We ran DD-RSH-CAM on H-type lanthanum pyrosilicate (P-1) (-1.6% axial strain in the [010] direction) and found that its calculated bandgap is 8.66 eV.
When Ti2CuAl (Pmmm) (at 4 GPa) is calculated with PET-MAD-S 1.6 (machine-learned potential), the V/N is 14.4 Å3/atom.
We ran GGA-PBEsol on Ti2Cu3 (I4/mmm) (+0.5% biaxial strain in the (001) plane) and found that its V/N is 13.4 Å3/atom. In the lab, unstrained Ti2Cu3 (I4/mmm) shows a volume of 13.77 Å³/atom (diffraction).
When RbCrVCl6 (P-31c) ((0001) biaxial strain, ε = +1.5%) is calculated with HSE, the maximum spin magnetic moment on a single atom is 3.007 Bohr magnetons, the energy relative to the unstrained structure is 2.802 meV atom⁻¹ and the ⟨σ_∥⟩ (tension positive) is 0.780 GPa.
When MgCdRh8Zn4Si2 (I4/mmm) (+4.5% shear strain between [001] and [100]) is calculated with HSE, the calculated bandgap is 0.00 eV.
When Ba2CoPtN (P4/mmm) is calculated with GGA-PBEsol (remark: not the ground state; doubtful), the wavenumber of the lowest-lying optical phonon at the Brillouin zone centre (negative if imaginary) is 43.25 cm-1.
When Ba2CaCu2Tl2O8 (I4/mmm) (at 4 GPa) is calculated with r²SCAN, the a-axis lattice constant is 3.804 Å, the c-axis length is 29.50 Å, the density is 7.613 g/cm^3, the average nearest-neighbor distance ⟨d_NN⟩ is 2.096 Å, the minimum distance from Ca to its nearest neighbors is 2.445 Å and the largest Ca–ligand distance in the first coordination shell is 2.445 Å. Measurements on Ba2CaCu2Tl2O8 (2212, I4/mmm) at ambient pressure find a density of 7.46 g/cm³ (theoretical density of ideal crystal). Measurements on Ba2CaCu2Tl2O8 (Tl-2212, I4/mmm) at ambient pressure find a = 3.855, c = 29.31 Å (polycrystal, powder X-ray diffraction).
We ran GGA-PBEsol on Hf3Ru2Ni (I4/mmm) (I4/mmm ordered phase, 67% dissimilar pairs) and found that its enthalpy of formation is -0.61 eV/atom.
When Mn6NO (R-3) is calculated with r²SCAN (remark: not the ground state; doubtful), the density is 7.867 g/cm^3, the average nearest-neighbor distance ⟨d_NN⟩ is 1.858 Å, the a-axis lattice constant is 4.535 Å, the c-axis length is 12.79 Å and the mean bond length between the Mn site and its 2 nearest neighbours is 1.873 Å.
We ran r²SCAN on LaErCu2Si2 (P-3m1) and found that its near-Fermi-level density of states (DOS, window half-width ≈ 0.2 eV) is 0.901 states/eV per atom, its spin polarization near E_F is -67.72 % and its maximum spin magnetic moment on a single atom is 2.929 Bohr magnetons.
We ran LDA on C6H6INO (P21) (at 1 GPa) and found that its calculated bandgap is 3.14 eV.
When UAg2 (Cmcm) is calculated with HSE, the enthalpy of formation is 0.00 eV/atom.
When Mn2FePd9 (P-3m1) (lattice fixed to that of Mn2FeNi9) is calculated with GGA-PBEsol, the net magnetization is 0.98 μB per atom.
We ran GGA-PBEsol on AgCNS (C2/c) (+2.25% shear strain between [100] and [010]) (remark: doubtful: it relaxed to a cell whose proportions differ from the given one's by over 8%) and found that its m_e* is 0.58 m0.
We ran r²SCAN on Eu4Sb2O (I4/mmm) ((001) biaxial strain, ε = +0.8%) (remark: doubtful: the average over energy may be far from the value at the Fermi level itself, and can even change the other way) and found that its near-Fermi-level density of states (DOS, window half-width ≈ 0.2 eV) is 0.370 states/eV per atom.
When carbon dioxide (P42/mnm) is calculated with LDA, the calculated minimum vertical band gap is 6.740 eV.